Computed values

Ba2SeH2 in #139, uniaxial strain ∥ [100]: -1.6%; HSE; computed energy gap 2.90 eV
BiO2 in C2/c, +3% biaxial strain in the (100) plane; optB88-vdW; computed energy gap 0.96 eV; vs experiment: unstrained BiO2 (C2/c): optical gap = 2.0 eV (at an unstated temperature)
Nb6NiPt in #200; HISS+SOC; computed energy gap 0.00 eV
Ti2Pt3 in #63, uniaxial strain ∥ [001]: +2.4%; r²SCAN; computed energy gap 0.00 eV
NpSi2 in C2/c, +4.5% biaxial strain in the (001) plane; HSE; computed energy gap 0.00 eV
C2H7N3O2 in #2; B3LYP; computed energy gap 5.47 eV
PdCo2Pt5Ni2 in P2/m; GGA-PBEsol; computed energy gap 0.00 eV
Zr3VTa6Si8 in #1; HSE; computed energy gap 0.00 eV
C24H15BiF6O8S8 in #2; r²SCAN+D3(BJ); computed energy gap 0.43 eV
Ca5B3O9F in #8; PBEsol0; computed energy gap 6.60 eV
TaCo6Si5 in #65, 6 GPa; r²SCAN; computed energy gap 0.00 eV
USnO4 in #141; EV93 (remark: doubtful: the gap is so narrow that the bands may be crossed or inverted); computed energy gap 0.14 eV
La2NiAlO6 in #148, AFM, alternating (10-11) planes; HISS; computed energy gap 2.93 eV
Ca2ZnSb2 in #12; r²SCAN (remark: doubtful: the gap is so narrow that the bands may be crossed or inverted); computed energy gap 0.05 eV
C7H5BrTe2 in #4; HSE06+D3(BJ); computed energy gap 0.75 eV
MgPt5Sn in #123; DFT-LDA; computed energy gap 0.00 eV
TiVSn2S8 in P-3m1; PBEsol+SOC; computed energy gap 0.00 eV
Mg2Sc2Ta in #139; HSE; computed energy gap 0.00 eV
CaAg2S2 in P-3m1; HSE03; computed energy gap 1.65 eV
LiCuHgSiS4 in #82; HSE; computed energy gap 2.20 eV
Te2Se in #160, +1.2% biaxial strain parallel to (0001); GW (G₀W₀@r²SCAN); computed energy gap 0.59 eV
MgLa2SiSe6 in #148; PBEsol+D3; computed energy gap 0.70 eV
Ag2HfSeO6 in #225, with the lattice vectors of Ag2HfTeO6; mBJ; computed energy gap 1.45 eV
Lu2S3 in Pnma, +2% uniaxial strain along [001], other dimensions held; r²SCAN; computed energy gap 1.11 eV; vs experiment: unstrained Lu2S3 (R-3c): band gap = 3.44 eV (295 K, optical absorption edge)
LaY2Co2B2C3 in #139; r²SCAN; computed energy gap 0.00 eV
ordered Sr1.5Ca0.5Au3Ag in #22, 2 GPa; r²SCAN; computed energy gap 0.00 eV
PdPtZnTe6 in P312, on the lattice of PdPtNiTe6; MS-B86bl; computed energy gap 0.00 eV
PdNi6Ag3Sn2 in #164, with the lattice vectors of PdNi6Cu3Sn2; r²SCAN; computed energy gap 0.00 eV
CrSnS2 in #166, magnetic moments in a 120° spiral; HISS; computed energy gap 0.00 eV
1T-niobium(IV) telluride in #164, uniaxial strain ∥ [11-20]: -1.6%; HISS; computed energy gap 0.00 eV; vs experiment: unstrained NbTe2 (phase not stated): band gap = 0 eV (metallic, no gap)
LiBa2CuAs2 in #187; evGW@r²SCAN; computed energy gap 0.85 eV
strontium tin oxide (SrSnO3) in #74, uniaxial strain ∥ [010]: +3.6%; DD-PBE0; computed energy gap 3.73 eV; vs experiment: unstrained SrSnO3 (perovskite, Pnma): optical gap = 4.06 eV